Simulation summary

Compound; Space group; Functional; D(E) averaged from about 0.4 eV below to about 0.4 eV above EF [states/eV per atom]; Spin polarisation in the vicinity of the Fermi level [%]; Largest atomic spin magnetic moment [Bohr magnetons]; measured
MgMn6Sn6; P6/mmm, no. 191; r²SCAN+rVV10; 0.633; -43.18; 3.593; ordered moment = 2.32 μB (powder, for Mn, 2 K, neutron diffraction)